DFT results

DFT (PBE) gives a chlorine-on-oxygen substitution (site 1 of 6) in ordered Mg0.5Zn0.5O (space group P3m1) (16.7% Cl) a calculated largest energy gap near the Fermi level of 0.593 eV and a calculated gap between the highest occupied and lowest unoccupied levels of 0.000 eV. Experimentally, Mg0.5Zn0.5O (alloy) has a band gap of 4.5 eV (film).
HSE06@PBE predicts that InAlO3 (space group R3m) has a calculated largest energy gap near the Fermi level of 3.630 eV and a calculated gap between the highest occupied and lowest unoccupied levels of 3.630 eV.
HSE06@PBE predicts that Cd substituting for Ca in cubic perovskite CsCaCl3 (space group Pm-3m) (1 in 7) has a calculated largest energy gap near the Fermi level of 6.537 eV and a calculated gap between the highest occupied and lowest unoccupied levels of 6.537 eV.
LAK gives boron phosphide (BP) (space group P63/mmc) a calculated largest energy gap near the Fermi level of 0.267 eV and a calculated gap between the highest occupied and lowest unoccupied levels of 0.267 eV. When BP (F-43m) is measured, the band gap is 2.0 eV (298 K).
WC predicts that a neutral O vacancy (4-fold site) in SnSiO4 (space group Cmmm) (24-atom cell) has a calculated largest energy gap near the Fermi level of 2.248 eV and a calculated gap between the highest occupied and lowest unoccupied levels of 2.248 eV.
PBE+D3(BJ) gives a neutral iodine-site vacancy (site 4 of 6) in ordered PbCl0.5I1.5 (space group P3m1) (36-atom cell) (remark: doubtful: the moment doesn't fit the electron count, so bands are partly filled on this k-mesh) a calculated largest energy gap near the Fermi level of 1.217 eV and a calculated gap between the highest occupied and lowest unoccupied levels of 0.000 eV.
HSE06@PBE gives a neutral oxygen-site vacancy (site 3 of 6) in La3YO6 (space group P3m1) (30-atom cell) a calculated largest energy gap near the Fermi level of 3.696 eV and a calculated gap between the highest occupied and lowest unoccupied levels of 1.489 eV.
hybrid DFT (HSE06) predicts that a neutral cadmium-site vacancy in CdInAlO4 (space group Cm) (under -1.6% of biaxial strain in the (11-20) plane (on the ordered crystal's own axes), 28-atom cell) has a calculated largest energy gap near the Fermi level of 1.769 eV, a calculated gap between the highest occupied and lowest unoccupied levels of 0.722 eV, a total magnetization of the cell of 2 μ_B and a largest on-site spin moment of 0.501 μ_B.
HSE06@PBE predicts that neutral arsenic on the phosphorus site (site 1 of 5) in ordered Ga0.5Al0.5P0.625As0.375 (space group Cm) (32-atom cell) has a calculated largest energy gap near the Fermi level of 1.927 eV and a calculated gap between the highest occupied and lowest unoccupied levels of 1.927 eV.
PBE+D3(BJ) predicts that an aluminum-on-silicon substitution in 3C-silicon carbide (1 in 16) has a calculated largest energy gap near the Fermi level of 1.350 eV and a calculated gap between the highest occupied and lowest unoccupied levels of 0.000 eV. As measured, undoped SiC (3C, F-43m) has a band gap of 2.2 eV (bulk).
DFT-LDA predicts that MoSeTe (space group P-6m2) has a calculated largest energy gap near the Fermi level of 0.290 eV and a calculated gap between the highest occupied and lowest unoccupied levels of 0.290 eV.
B3LYP gives a neutral P-on-Cr antisite in CrPS4 (space group C2/m) (36-atom cell) a calculated largest energy gap near the Fermi level of 2.155 eV, a calculated gap between the highest occupied and lowest unoccupied levels of 2.155 eV, a total magnetization of the cell of 15 μ_B and a largest on-site spin moment of 3.007 μ_B. Experiment gives undoped CrPS4 (C2/m) an optical gap of 1.4 eV (optical absorption edge).
hybrid DFT (HSE06) predicts that ScAlSe3 (space group P3m1) has a calculated largest energy gap near the Fermi level of 2.158 eV and a calculated gap between the highest occupied and lowest unoccupied levels of 2.158 eV.
DFT (PBEsol) predicts that a niobium-on-tungsten substitution in TiWO5 (space group Cc) (1 in 4) has a calculated largest energy gap near the Fermi level of 2.006 eV and a calculated gap between the highest occupied and lowest unoccupied levels of 0.000 eV.
DFT (PBEsol) gives W substituting for Ta in TaRuSb (space group F-43m) (1 in 8) (remark: doubtful: the moment doesn't fit the electron count, so bands are partly filled on this k-mesh) a calculated largest energy gap near the Fermi level of 0.376 eV and a calculated gap between the highest occupied and lowest unoccupied levels of 0.000 eV.
PBE0@PBE predicts that Mg3H2Cl4 (space group I4/mmm) has a calculated largest energy gap near the Fermi level of 5.716 eV and a calculated gap between the highest occupied and lowest unoccupied levels of 5.716 eV.
HSE03 gives ferroelectric orthorhombic hafnium oxide a calculated largest energy gap near the Fermi level of 5.645 eV and a calculated gap between the highest occupied and lowest unoccupied levels of 5.645 eV. In experiments on HfO2 (amorphous), the band gap is 5.7 eV (electron energy loss spectroscopy).
DFT (PBEsol) predicts that a gallium-on-silicon substitution in thortveitite-type yttrium disilicate (1 in 6) has a calculated largest energy gap near the Fermi level of 4.673 eV and a calculated gap between the highest occupied and lowest unoccupied levels of 0.042 eV.
DFT-LDA predicts that ordered ZnSe0.25Te0.75 (space group P-4m2) has a calculated largest energy gap near the Fermi level of 1.124 eV and a calculated gap between the highest occupied and lowest unoccupied levels of 1.124 eV.
hybrid DFT (HSE06) predicts that ordered In0.5Ga0.5AlO3 (space group Cm) has a calculated largest energy gap near the Fermi level of 4.535 eV and a calculated gap between the highest occupied and lowest unoccupied levels of 4.535 eV.
HSE03 predicts that neutral cesium on the potassium site (next to 2 Br and 4 I) in ordered Cs0.25K0.5Rb0.25I0.5Br0.5 (space group I-4m2) (32-atom cell) has a calculated largest energy gap near the Fermi level of 4.602 eV and a calculated gap between the highest occupied and lowest unoccupied levels of 4.602 eV.
DFT (PBEsol) predicts that a neutral oxygen-site vacancy (site 1 of 2) in Cu2InScO4 (space group P-3m1) (32-atom cell) has a calculated largest energy gap near the Fermi level of 1.440 eV and a calculated gap between the highest occupied and lowest unoccupied levels of 1.440 eV.
DFT (PBEsol) gives a neutral Ga-on-Al antisite (site 2 of 4) in Ga3Al4P7 (space group R3m) (42-atom cell) a calculated largest energy gap near the Fermi level of 1.433 eV and a calculated gap between the highest occupied and lowest unoccupied levels of 1.433 eV.
DFT (PBEsol) predicts that a nanosheet of zirconium triselenide (ZrSe3) has a calculated largest energy gap near the Fermi level of 0.406 eV and a calculated gap between the highest occupied and lowest unoccupied levels of 0.406 eV.
HSEsol predicts that a neutral indium-site vacancy in ordered Ga0.25In0.75N (space group P-43m) (32-atom cell) has a calculated largest energy gap near the Fermi level of 0.308 eV, a calculated gap between the highest occupied and lowest unoccupied levels of 0.210 eV, a total magnetization of the cell of 3 μ_B and a largest on-site spin moment of 0.549 μ_B.
hybrid DFT (HSE06) gives a neutral Ti-on-Si antisite (site 2 of 2) in TiSi3O8 (space group Cmmm) (24-atom cell) a calculated largest energy gap near the Fermi level of 3.500 eV and a calculated gap between the highest occupied and lowest unoccupied levels of 3.500 eV.
HSE06@PBE gives neutral selenium on the sulfur site (site 4 of 6) in ordered Hf0.75Zr0.25S1.5Se0.5 (space group Cm) (24-atom cell) a calculated largest energy gap near the Fermi level of 1.246 eV and a calculated gap between the highest occupied and lowest unoccupied levels of 1.246 eV.
DFT-LDA gives a scandium-on-yttrium substitution in LaYAl2O6 (space group R32) (1 in 4) a calculated largest energy gap near the Fermi level of 3.792 eV and a calculated gap between the highest occupied and lowest unoccupied levels of 3.792 eV.
DFT-LDA predicts that Ga5InN6 (space group P3m1) has a calculated largest energy gap near the Fermi level of 0.828 eV and a calculated gap between the highest occupied and lowest unoccupied levels of 0.828 eV.
r²SCAN+D3(BJ) gives a neutral indium-site vacancy in YCdInO4 (space group R3m) (28-atom cell) a calculated largest energy gap near the Fermi level of 1.170 eV and a calculated gap between the highest occupied and lowest unoccupied levels of 0.113 eV.
DFT (PBE) predicts that a fluorine-on-oxygen substitution (next to 1 Si and 2 Ti) in titanium orthosilicate (TiSiO4) (space group Cmmm) (12.5% F) (remark: doubtful) has a calculated largest energy gap near the Fermi level of 0.972 eV.
hybrid DFT (HSE06) gives periclase (magnesium oxide) a calculated largest energy gap near the Fermi level of 6.500 eV and a calculated gap between the highest occupied and lowest unoccupied levels of 6.500 eV. Experiment gives it a band gap of 7.5 eV (rocksalt, direct).